According to r2SCAN meta-GGA, Ga2MgY2 in P4/mbm, #127 has a volume of 23.3 Å³ per atom.
At the r2SCAN+rVV10 level, B-vanadium pentoxide in C2/c, #15 shows a volume of 10.1 Å³ per atom. When V2O5 (Pmmn) is measured, the volume is 12.65 Å³/atom (diffraction).
At the r2SCAN meta-GGA level, NiLa in Cmcm, #63 shows a volume of 22.7 Å³ per atom.
At the r2SCAN meta-GGA level, Sn2PbBa in P4/mmm, #123 shows a volume of 31.6 Å³ per atom.
At the r2SCAN+rVV10 level, CoSeI in Pmmn, #59 shows a volume of 23.9 Å³ per atom.
At the r2SCAN+rVV10 level, ScHgKSe3 in P21/m, #11 shows a volume of 27.7 Å³ per atom.
At the vdW-DF3-opt2 level, PbAsTe in P-3m1, #164 shows a volume of 30.2 Å³ per atom.
At the DFT (PBEsol) level, Mo2Th2C3 in C2/m, #12 shows a volume of 15.6 Å³ per atom.
According to r2SCAN meta-GGA, NbCuS2 in P63/mmc, #194 has a volume of 15.5 Å³ per atom.
According to r2SCAN meta-GGA, molybdenum dioxide in Pbcn, #60 has a volume of 10.8 Å³ per atom. As measured, MoO2 (P21/c) has a volume of 10.96 Å³/atom (diffraction).
According to DFT (PBEsol), HfScN2 in I41/amd, #141 has a volume of 11.2 Å³ per atom.
At the r2SCAN+rVV10 level, Cs2ThI6 in Fm-3m shows a volume of 47.3 Å³ per atom.